Computed values

Compound; Symmetry; System; Functional; Result; lab value
HgAlGaS4; I-4; -; GGA-PBEsol; "elastic stiffness coefficient c33 58.95 GPa; elastic stiffness coefficient c44 33.26 GPa; maximum zone-centre phonon frequency ω_max of the modelled cell 439.9 cm^-1; energy relative to the composition-weighted average of HgGa₂S₄ and HgAl₂S₄ in their I4̄ forms 0.445 meV/atom; Voigt-Reuss-Hill Poisson ratio ν_VRH 0.266; longitudinal wave velocity of the polycrystalline aggregate 3.977 km s⁻¹"; -
YTl; R-3m; -; GGA-PBEsol; "elastic stiffness coefficient c33 112.6 GPa; elastic stiffness coefficient c44 17.79 GPa; Voigt-Reuss-Hill Poisson ratio ν_VRH 0.351; longitudinal wave velocity of the polycrystalline aggregate 3.105 km s⁻¹; aggregate shear-wave velocity VS 1.486 km s⁻¹; ΘD (elastic) 167.8 K"; -
Al2 N3 Sc1; I4̄m2, #119; -; GGA-PBEsol; "elastic stiffness coefficient c33 244.3 GPa; elastic stiffness coefficient c44 77.32 GPa; Voigt-Reuss-Hill Poisson ratio ν_VRH 0.329; longitudinal wave velocity of the polycrystalline aggregate 9.015 km s⁻¹; aggregate shear-wave velocity VS 4.548 km s⁻¹; ΘD (elastic) 669.2 K"; -
Al5 Ru1 W2; P4/mmm, #123; -; GGA-PBEsol; "elastic stiffness coefficient c33 276.3 GPa; elastic stiffness coefficient c44 99.30 GPa; Voigt-Reuss-Hill Poisson ratio ν_VRH 0.310; longitudinal wave velocity of the polycrystalline aggregate 5.716 km s⁻¹; aggregate shear-wave velocity VS 2.997 km s⁻¹; ΘD (elastic) 407.3 K"; -
N3 Ta2 W1; P6̄2m, #189; -; r²SCAN; "elastic stiffness coefficient c33 641.9 GPa; elastic stiffness coefficient c44 162.6 GPa; Drude plasma energy ħω_p averaged over directions 4.422 eV; intraband plasma energy for polarisation parallel to the basal plane 3.856 eV; Drude ħω_p (c-axis component) 5.378 eV; ⟨ρλ⟩ (orientational average) 12.53 10⁻¹⁶ Ω m²"; -
LaCd; R-3m; -; GGA-PBEsol; "elastic stiffness coefficient c33 99.30 GPa; elastic stiffness coefficient c44 16.25 GPa; Voigt-Reuss-Hill Poisson ratio ν_VRH 0.336; longitudinal wave velocity of the polycrystalline aggregate 3.219 km s⁻¹; aggregate shear-wave velocity VS 1.600 km s⁻¹; ΘD (elastic) 174.4 K"; -
AlB2-type titanium diboride; P6/mmm, #191; -; GGA-PBEsol; "elastic stiffness coefficient c33 476.6 GPa; elastic stiffness coefficient c44 274.3 GPa; Voigt-Reuss-Hill Poisson ratio ν_VRH 0.119; longitudinal wave velocity of the polycrystalline aggregate 11.68 km s⁻¹; aggregate shear-wave velocity VS 7.681 km s⁻¹; ΘD (elastic) 1233 K"; C33 = 440 GPa (hexagonal, single crystal, 298 K), C44 = 250 GPa (single crystal), Poisson's ratio = 0.11 (ceramic, hot pressed), longitudinal speed of sound = 11.3 km/s (ceramic, average over several tests, plate impact tests), transverse speed of sound = 7300 m/s (ceramic, about 1% porous, ultrasonic), Debye temperature = 1024 K
Al2BSb3; P3m1; -; GGA-PBEsol; "elastic stiffness coefficient c33 139.9 GPa; elastic stiffness coefficient c44 29.14 GPa; Voigt-Reuss-Hill Poisson ratio ν_VRH 0.270; empirical Vickers hardness estimate 5.055 GPa; longitudinal wave velocity of the polycrystalline aggregate 4.769 km s⁻¹; aggregate shear-wave velocity VS 2.678 km s⁻¹"; -
zircon lutetium vanadate; -; at p = 9 GPa; GGA-PBEsol; "elastic stiffness coefficient c33 369.8 GPa; elastic stiffness coefficient c44 48.72 GPa; Voigt-Reuss-Hill Poisson ratio ν_VRH 0.363; longitudinal wave velocity of the polycrystalline aggregate 6.323 km s⁻¹; aggregate shear-wave velocity VS 2.933 km s⁻¹; ΘD (elastic) 429.2 K"; -
C2 Hf1 V1 W1; R3m, #160; -; r²SCAN; "elastic stiffness coefficient c33 489.8 GPa; elastic stiffness coefficient c44 145.3 GPa; Drude plasma energy ħω_p averaged over directions 4.243 eV; intraband plasma energy for polarisation parallel to the basal plane 4.215 eV; Drude ħω_p (c-axis component) 4.299 eV; ⟨ρλ⟩ (orientational average) 15.74 10⁻¹⁶ Ω m²"; -
C1 N2 Ti2 V1; I4mm, #107; -; GGA-PBEsol; "elastic stiffness coefficient c33 636.6 GPa; elastic stiffness coefficient c44 180.6 GPa; Drude plasma energy ħω_p averaged over directions 5.591 eV; intraband plasma energy for polarisation parallel to the basal plane 6.395 eV; Drude ħω_p (c-axis component) 3.464 eV; ⟨ρλ⟩ (orientational average) 7.987 10⁻¹⁶ Ω m²"; -
N3 Ta2 V1; P6̄2m, #189; -; GGA-PBEsol; "elastic stiffness coefficient c33 695.7 GPa; elastic stiffness coefficient c44 193.6 GPa; Drude plasma energy ħω_p averaged over directions 2.939 eV; intraband plasma energy for polarisation parallel to the basal plane 2.917 eV; Drude ħω_p (c-axis component) 2.981 eV; ⟨ρλ⟩ (orientational average) 25.14 10⁻¹⁶ Ω m²"; -
lithium hexafluorotantalate; R3̄, #148; -; GGA-PBEsol; "elastic stiffness coefficient c33 41.76 GPa; elastic stiffness coefficient c44 3.04 GPa; Voigt-Reuss-Hill Poisson ratio ν_VRH -0.055"; -
N1 Sc1 Ti2; P6₃/mmc, #194; -; GGA-PBEsol; "elastic stiffness coefficient c33 229.0 GPa; elastic stiffness coefficient c44 47.06 GPa; Voigt-Reuss-Hill Poisson ratio ν_VRH 0.262; longitudinal wave velocity of the polycrystalline aggregate 6.977 km s⁻¹; aggregate shear-wave velocity VS 3.962 km s⁻¹; ΘD (elastic) 536.3 K"; -
Al2 Cu1 Pt1; P3m1, #156; -; GGA-PBEsol; "elastic stiffness coefficient c33 267.0 GPa; elastic stiffness coefficient c44 41.64 GPa; Drude plasma energy ħω_p averaged over directions 6.439 eV; intraband plasma energy for polarisation parallel to the basal plane 6.072 eV; Drude ħω_p (c-axis component) 7.116 eV; Voigt-Reuss-Hill Poisson ratio ν_VRH 0.357"; -
MgCdSe2; P3m1; -; GGA-PBEsol; "elastic stiffness coefficient c33 75.83 GPa; elastic stiffness coefficient c44 12.63 GPa; Voigt-Reuss-Hill Poisson ratio ν_VRH 0.368; longitudinal wave velocity of the polycrystalline aggregate 3.917 km s⁻¹; aggregate shear-wave velocity VS 1.791 km s⁻¹; ΘD (elastic) 199.8 K"; -
Al1 B1 P2; P4̄m2, #115; -; GGA-PBEsol; "elastic stiffness coefficient c33 237.7 GPa; elastic stiffness coefficient c44 87.86 GPa; Voigt-Reuss-Hill Poisson ratio ν_VRH 0.234; empirical Vickers hardness estimate 11.30 GPa; longitudinal wave velocity of the polycrystalline aggregate 9.036 km s⁻¹; aggregate shear-wave velocity VS 5.324 km s⁻¹"; -
zinc monoxide; -; (0001) biaxial strain, ε = +3.6%; GGA-PBEsol; "elastic stiffness coefficient c33 145.2 GPa; elastic stiffness coefficient c44 41.99 GPa; strain energy 17.86 meV/atom; average in-plane stress (tensile positive) 7.040 GPa; Voigt-Reuss-Hill Poisson ratio ν_VRH 0.352; longitudinal wave velocity of the polycrystalline aggregate 5.636 km s⁻¹"; "ZnO (P63mc): C44 = 42.5 GPa (at room temperature, on a single crystal); unstrained ZnO (P63mc): C33 = 211 GPa, Poisson's ratio = 0.35, longitudinal speed of sound = 6.4 km/s (300 K)"
Cd2 Te3 Zn1; I4̄m2, #119; -; GGA-PBEsol; "elastic stiffness coefficient c33 58.61 GPa; elastic stiffness coefficient c44 22.79 GPa; Voigt-Reuss-Hill Poisson ratio ν_VRH 0.333; longitudinal wave velocity of the polycrystalline aggregate 3.380 km s⁻¹; aggregate shear-wave velocity VS 1.692 km s⁻¹; ΘD (elastic) 178.0 K"; -
Cd2STe; P-4m2; +1.5% biaxial strain in the (001) plane; GGA-PBEsol; "elastic stiffness coefficient c33 54.23 GPa; elastic stiffness coefficient c44 19.98 GPa; strain energy 1.727 meV/atom; average in-plane stress (tensile positive) 0.636 GPa; Voigt-Reuss-Hill Poisson ratio ν_VRH 0.358; longitudinal wave velocity of the polycrystalline aggregate 3.540 km s⁻¹"; -
C1 Ge2 Si1; P4̄m2, #115; under uniaxial strain of -3% in the [001] direction; GGA-PBEsol; "elastic stiffness coefficient c33 200.2 GPa; elastic stiffness coefficient c44 96.43 GPa; strain energy 7.468 meV/atom; longitudinal stress in uniaxial tension (+) or compression (−) -4.805 GPa; Voigt-Reuss-Hill Poisson ratio ν_VRH 0.238; longitudinal wave velocity of the polycrystalline aggregate 6.738 km s⁻¹"; -
ordered Ga₀.₅Sc₀.₅N; R3m, #160; -; GGA-PBEsol; "elastic stiffness coefficient c33 295.0 GPa; elastic stiffness coefficient c44 31.25 GPa; Voigt-Reuss-Hill Poisson ratio ν_VRH 0.349; longitudinal wave velocity of the polycrystalline aggregate 7.058 km s⁻¹; aggregate shear-wave velocity VS 3.397 km s⁻¹; ΘD (elastic) 486.1 K"; -
Ca1 Ge2 Pd2; I4/mmm, #139; -; GGA-PBEsol; "elastic stiffness coefficient c33 152.7 GPa; elastic stiffness coefficient c44 34.45 GPa; Voigt-Reuss-Hill Poisson ratio ν_VRH 0.363; longitudinal wave velocity of the polycrystalline aggregate 4.390 km s⁻¹; aggregate shear-wave velocity VS 2.033 km s⁻¹; ΘD (elastic) 258.3 K"; Debye temperature = 259 K (ThCr2Si2-type tetragonal, single crystal, calorimetric, low-temperature heat capacity)
Al1 Cd1 In1 Se4; I4̄, #82; -; DFT-LDA; "elastic stiffness coefficient c33 55.73 GPa; elastic stiffness coefficient c44 28.22 GPa; maximum zone-centre phonon frequency ω_max of the modelled cell 374.1 cm^-1; energy relative to the composition-weighted average of CdAl₂Se₄ and CdIn₂Se₄ in their I4̄ forms -2.147 meV/atom; Voigt-Reuss-Hill Poisson ratio ν_VRH 0.275; longitudinal wave velocity of the polycrystalline aggregate 3.516 km s⁻¹"; -
Rb1 S2 Y1; R3̄m, #166; (0001) biaxial strain, ε = +0.8%; GGA-PBEsol; "elastic stiffness coefficient c33 79.44 GPa; elastic stiffness coefficient c44 27.67 GPa; strain energy 1.001 meV/atom; average in-plane stress (tensile positive) 0.770 GPa; Voigt-Reuss-Hill Poisson ratio ν_VRH 0.238; longitudinal wave velocity of the polycrystalline aggregate 4.711 km s⁻¹"; -
delafossite copper aluminum dioxide; R3̄m, #166; at p = 2 GPa; GGA-PBEsol; "elastic stiffness coefficient c33 602.9 GPa; elastic stiffness coefficient c44 36.96 GPa; Voigt-Reuss-Hill Poisson ratio ν_VRH 0.309; longitudinal wave velocity of the polycrystalline aggregate 7.625 km s⁻¹; aggregate shear-wave velocity VS 4.005 km s⁻¹; ΘD (elastic) 622.8 K"; -
S2 Tl1 Y1; R3̄m, #166; -; GGA-PBEsol; "elastic stiffness coefficient c33 90.38 GPa; elastic stiffness coefficient c44 31.14 GPa; Voigt-Reuss-Hill Poisson ratio ν_VRH 0.260; longitudinal wave velocity of the polycrystalline aggregate 3.913 km s⁻¹; aggregate shear-wave velocity VS 2.228 km s⁻¹; ΘD (elastic) 252.0 K"; -
Ag1 Au1 Pd2 Sn2; P3̄m1, #164; -; GGA-PBEsol; "elastic stiffness coefficient c33 204.2 GPa; elastic stiffness coefficient c44 15.94 GPa; Drude plasma energy ħω_p averaged over directions 5.984 eV; intraband plasma energy for polarisation parallel to the basal plane 6.567 eV; Drude ħω_p (c-axis component) 4.598 eV; ⟨ρλ⟩ (orientational average) 14.20 10⁻¹⁶ Ω m²"; -
Ca1 Zn5; P6/mmm, #191; -; GGA-PBEsol; "elastic stiffness coefficient c33 176.1 GPa; elastic stiffness coefficient c44 52.72 GPa; Voigt-Reuss-Hill Poisson ratio ν_VRH 0.235; longitudinal wave velocity of the polycrystalline aggregate 4.732 km s⁻¹; aggregate shear-wave velocity VS 2.786 km s⁻¹; ΘD (elastic) 359.1 K"; -
Ge2 Si1; I4₁/amd, #141; -; GGA-PBEsol; "elastic stiffness coefficient c33 130.3 GPa; elastic stiffness coefficient c44 66.56 GPa; Voigt-Reuss-Hill Poisson ratio ν_VRH 0.212; empirical Vickers hardness estimate 8.285 GPa; longitudinal wave velocity of the polycrystalline aggregate 5.833 km s⁻¹; aggregate shear-wave velocity VS 3.526 km s⁻¹"; -
2H-SnS2; P-3m1; at 0.5 GPa; PBE+D3(BJ); "elastic stiffness coefficient c33 37.26 GPa; elastic stiffness coefficient c44 13.43 GPa; Voigt-Reuss-Hill Poisson ratio ν_VRH 0.244"; SnS2 (2H (also labelled 1T), trigonal berndtite, P-3m1) at ambient pressure: C33 = 39 GPa (single crystal, 295 K, rho*v_L^2 from time-domain Brillouin scattering velocity)
Ti3NbCN3; P4mm; -; GGA-PBEsol; "elastic stiffness coefficient c33 682.9 GPa; elastic stiffness coefficient c44 163.5 GPa; Voigt-Reuss-Hill Poisson ratio ν_VRH 0.232; longitudinal wave velocity of the polycrystalline aggregate 9.555 km s⁻¹; aggregate shear-wave velocity VS 5.648 km s⁻¹; ΘD (elastic) 871.3 K"; -